First-principles data

cubic HgTe (F-43m) (-4.5% equibiaxial strain in (001), other strain components zero) was studied in Stillinger-Weber (force field), where its E_strained − E_unstrained equals 41.92 meV atom⁻¹ and its ⟨σ∥⟩ (tension positive) equals -4.752 GPa.

Within LDA, ZnPI (Cmcm) is found to have a lowest zone-centre optic mode frequency (negative when imaginary) of 39.17 cm-1.

Within PBEsol, LiTaIrGa (F-43m) is found to have a bulk modulus K of 195 GPa.

Within HSE06, Ag3NbSe4 (P-43m) is found to have a theoretical Eg of 2.23 eV.

ScN (P42/mnm) was studied in HISS, where its volume equals 14.7 A^3/atom. When ScN (Fm-3m) is measured, the volume is 11.39 Å³/atom (diffraction).

Within HSE06, AuSn2 (Fm-3m) is found to have an electronic DOS in a window of about ±0.2 eV centered on the Fermi energy of 0.488 states/eV per atom.

Within mBJ, ScGaAl2N4 (Pm) is found to have a theoretical Eg (direct) of 4.348 eV.

BaZnF5 (C2/c) was studied in PBEsol, where its electronic DOS in a window of about ±0.4 eV centered on the Fermi energy equals 0.765 states/eV per atom, its modulus of rigidity (Hill average) equals 15.47 GPa, its Hill-averaged Young's modulus equals 41.96 GPa, its νH equals 0.356, its longitudinal wave velocity of the polycrystalline aggregate equals 4.136 km s⁻¹ and its polycrystalline transverse sound velocity equals 1.956 km s⁻¹.

In3P2 (P-3m1) was studied in PBEsol+D3 (remark: doubtful), where its electronic DOS in a window of about ±0.2 eV centered on the Fermi energy equals 0.346 states/eV per atom.

BaAgSn (P-6m2) was studied in MVS, where its electronic DOS in a window of about ±0.2 eV centered on the Fermi energy equals 0.459 states/eV per atom and its average Fermi velocity equals 5.266 10⁵ m/s.

Within vdW-DF2, TiMoCu (P4/nmm) is found to have a theoretical Eg of 0.00 eV.

Within r²SCAN, Au2Cu (I4/mmm) is found to have a room-temperature resistivity of 3.4 μΩ·cm.

NaLi2SeCl (I4mm) was studied in vdW-DF2, where its theoretical Eg equals 2.07 eV.

InGa4As2Sb3 (Imm2) ((001) plane strained biaxially by +2%) was studied in HISS, where its theoretical Eg equals 0.75 eV.

Within r2SCAN+D3(BJ), Ir4SO3Cl4 (P3m1) (remark: doubtful: the cell and its end members may not have kept one structure) is found to have an IrSCl–IrOCl mixing energy (P3m1 endmembers as reference) of 12.73 meV atom⁻¹.

MoP (P-6m2) ((11-20) plane strained biaxially by -1.5%) was studied in HSE06, where its theoretical Eg equals 0.00 eV. In experiments on unstrained MoP (P-6m2), the band gap is 0 eV (a metal, no gap).